tetragonal niobium oxynitride (space group I4₁md, tetragonal) by r2SCAN -> mean atomic volume 13.2 Å3/atom [measured: NbON (P21/c): volume 10.65 Å³/atom (diffraction)]
monoclinic Y₄C₂I₅ (space group C2/m, monoclinic) by r2SCAN+rVV10 -> mean atomic volume 28.4 Å3/atom
tetragonal potassium tetraperoxoniobate (space group I-42m, tetragonal) by r2SCAN+rVV10 -> mean atomic volume 14.6 Å3/atom
beta1-NiZn by r2SCAN -> mean atomic volume 11.6 Å3/atom [measured: volume 12.19 Å³/atom (diffraction)]
BiCd2AlO6 (space group P21/c) by r2SCAN+rVV10 -> mean atomic volume 11.4 Å3/atom
cubic ordered Hg₀.₇₅Cd₀.₂₅Te (space group P-43m, cubic) by HSEsol -> mean atomic volume 34.0 Å3/atom
orthorhombic Mn₂₄Fe₅ (space group Fmm2, orthorhombic) by r2SCAN -> mean atomic volume 13.7 Å3/atom
monoclinic YAlSe₃ (space group Pm, monoclinic) by r2SCAN -> mean atomic volume 28.4 Å3/atom
Sn15GeO32 (space group Fmmm) by B3LYP -> mean atomic volume 12.2 Å3/atom
orthorhombic Cu₁₆Cd₈Sn₇RuTe₁₆S₁₆ (space group Fmm2, orthorhombic) by r2SCAN+rVV10 -> mean atomic volume 24.7 Å3/atom
tetragonal Ba₂Bi (space group I4/mmm, tetragonal) by r2SCAN -> mean atomic volume 45.5 Å3/atom
LiC12 (space group P6/mmm) by r2SCAN+D4 -> mean atomic volume 8.6 Å3/atom